crystal; space group; system; experiment; functional; remark; calculated direct gap E_g,dir [eV]
trigonal CaCd2P2; P-3m1; P = 6 GPa; CaCd2P2 (P-3m1) at ambient pressure: band gap 1.58 eV (powder, photoluminescence); HSE06 hybrid DFT; -; 1.949
Cd2SnSiO6; R3; -; -; HSE06 hybrid DFT; -; 3.412
rhombohedral GeSi4; R3m; uniaxial [0001] strain of +2%; -; GGA-PBEsol; -; 1.303
rhombohedral magnesium peroxide (MgO2); R-3m; strained +5.4% in shear between [1-100] and [0001]; MgO2 (Pa-3): optical gap 4.41 eV (nanostructure, UV-Vis absorption); GGA-PBE; -; 2.316
tetragonal Li2PdH4; I4/mmm; -; -; HSE06@PBE; -; 3.227
monoclinic Na4SiGeO6; Cm; -; -; PBEsol0; -; 5.867
monoclinic GaAl3As4; Pm; -; Ga0.25Al0.75As (alloy, F-43m): smallest direct gap 2.42 eV (300 K, Schottky barrier photoresponse); HSE06@PBE; -; 1.753
ZrTi3O8; C222; -; -; GW (G₀W₀@PBE); -; 3.685
cubic Li3NbS4; P-43m; biaxial ε_∥ = +1.5%, (001) plane; -; GW (G₀W₀@PBE); -; 5.386
orthorhombic In2AlP2As; Imm2; uniaxial [010] strain of -3%; -; GGA-PBE; -; 1.006
trigonal Mg2Cd4S5Se; P3m1; -; -; HSE06@PBE; -; 2.342
Bi2In2SeTe5; -; two-dimensional (2D) nanosheet; -; HSE06 hybrid DFT; -; 1.176
trigonal Ba3CdSb2O9; P-3m1; -; -; HSE06 hybrid DFT; -; 1.672
HfTiZr2O8; P-42m; +1.5% uniaxial strain along [001]; -; HSE06 hybrid DFT; -; 5.084
tetragonal MgHgI4; P-4m2; ε_biax = +1.5% in the (001) plane, all other strains zero; -; GW (G₀W₀@LDA); -; 2.904
rhombohedral Sb2Se2Te; R-3m; -; -; DFT-LDA; -; 0.319
rhombohedral CaZn3O4; R3m; -3.6% axial strain along [11-20] at fixed cross-section; -; HSE06+D4; -; 2.492
NaBaZrBiO6; F-43m; +1.2% biaxial strain in the (001) plane; -; HSE06@PBE; -; 2.664
gallium(II) sulfide (GaS); -; two-dimensional (2D) nanosheet, uniaxial strain ε_yy = +6%, y in-plane and ⊥ shortest lattice vector; -; GGA-PBE; -; 1.866
orthorhombic molybdenum trioxide (MoO3); Cmcm; uniaxial [001] strain of +1.2%; MoO3 (orthorhombic alpha-MoO3, Pnma): smallest direct gap 3.2 eV (nanostructure, diffuse reflectance spectroscopy); rev-vdW-DF2; doubtful: the gap is so narrow that the bands may be crossed or inverted; 0.902
hexagonal germanium dioxide; -; ε_biax = +2.4% in the (0001) plane, all other strains zero; unstrained GeO2 (hexagonal, quartz type, P3121): band gap 6.6 eV; HSE06@PBE; -; 5.283
cubic cadmium sulfide (CdS); F-43m; with the lattice vectors of CdSe; unstrained CdS (sphalerite, F-43m): band gap 2.42 eV (298 K); GGA-PBE; -; 0.735
ZrO2; P42/nmc; +1.5% shear strain between [001] and [100]; ZrO2 (tetragonal, P42/nmc): smallest direct gap 5.87 eV (film, nanostructure, 5 nm layers in Al2O3 nanolaminate, Al2O3 absorption subtracted, optical transmission and reflection); HSE06@PBE; -; 6.150
hexagonal WTi3Te8; P-6m2; -; -; HSE06 hybrid DFT; -; 1.041
SnGeBi4Te8; -; sheet, +3% uniaxial strain in its plane, at right angles to a shortest lattice vector, other dimensions held; -; rev-vdW-DF2; -; 0.894
rhombohedral thallium bismuth sulfide (TlBiS2); R-3m; uniaxial [11-20] strain of -2.4%; unstrained TlBiS2 (R-3m): band gap 0.4 eV; PW91; -; 0.289
PbBrI; P3m1; -; -; GW (G₀W₀@PBE); -; 3.385
6H-silicon carbide; -; initial space group P63mc; SiC (3C, F-43m): smallest direct gap 6.0 eV (298 K); PBE0; -; 4.908
monoclinic ScInGa2N4; Pm; +4.5% axial strain along [100] at fixed cross-section; -; HSE06 hybrid DFT; -; 2.203
α-tin selenide; -; strained +2.4% in shear between [001] and [100]; unstrained SnSe (orthorhombic layered, Pnma): smallest direct gap 1.06 eV (single crystal, 300 K, spectroscopic ellipsometry); r2SCAN+rVV10; -; 1.244
rhombohedral Li2Co3TaO8; R-3m; uniaxial [0001] strain of +1%; -; GLLB-SC; -; 2.417
rhombohedral AlGa3O6; R3; biaxial ε_∥ = +1%, (0001) plane; Al0.5Ga1.5O3 (alloy, monoclinic beta, C2/m): band gap 5.15 eV (film, XPS energy loss onset); r2SCAN meta-GGA; -; 3.729